LAK gives CaF2-type platinum dialuminide a computed VBM–CBM gap of 0.0 eV. Experiment gives it a band gap of 0 eV (a metal, no gap).
AM05 gives Mg4ZnS5 (R-3m, no. 166) a formation energy of -1.2 eV/atom.
r²SCAN-L predicts that WAlO4 (Cmmm, no. 65) has a mean atomic volume of 10 Å³/atom. Experiment gives WAlO4 (C2/m) a volume of 9.78 Å³/atom (diffraction).
PET-OMat-S (machine-learned potential) predicts that MgCdZn3S5 (R3m, no. 160) (biaxially strained by -2% in the (0001) plane) has a mean atomic volume of 21 Å³/atom.
PBEsol predicts that Y3PdLi2 (P4/mmm, no. 123) has a density of states within about 0.4 eV of the Fermi energy of 0.995 states/eV per atom and a highest phonon frequency at q = 0 for the cell used in the calculation of 333.1 cm-1.
rSCAN predicts that GaAl3PBi3 (Cm, no. 8) (remark: doubtful: it includes the strain energy of another functional's geometry) has a formation energy of -0.1 eV/atom.
PBEsol predicts that half-Heusler MgPtSn has a density of states within about 0.2 eV of the Fermi energy of 0.427 states/eV per atom, an average band velocity magnitude at E_F of 9.627 10⁵ m/s, a G_H of 34.39 GPa, a Hill-averaged Young's modulus of 92.67 GPa, an elastic stiffness constant C11 of 144.8 GPa and an elastic stiffness constant C12 of 79.25 GPa.
HSE06 gives TiAl3 (Pm-3m) (on the lattice of TiRu3) a lowest optical phonon frequency at Γ (imaginary shown as negative) of 320.3 cm-1.
PBEsol+SOC predicts that CrC4 (P4/mnc, no. 128) has a net spin moment of 0.5 Bohr magnetons per atom.
HSE06 gives La2AsTe (R-3m, no. 166) (biaxially strained by +0.5% in the (11-20) plane) a mean atomic volume of 32 Å³/atom.
PBEsol gives Ti2NbMoN4 (P-6m2, no. 187) a lowest optical phonon frequency at Γ (imaginary shown as negative) of 134.7 cm-1, a phonon resistivity ρ_ph perpendicular to c at T = 300 K of 43.22 micro-ohm cm, a ρ_ph(300 K) along c of 247.3 micro-ohm cm, an electron-phonon mass enhancement parameter λ of 0.597 and an electron MFP at 300 K of 2.295 nm.
MACE-MPA-0 (machine-learned potential) gives Mo2C (molybdenum hemicarbide) (P-3m1, no. 164) a mean atomic volume of 12 Å³/atom.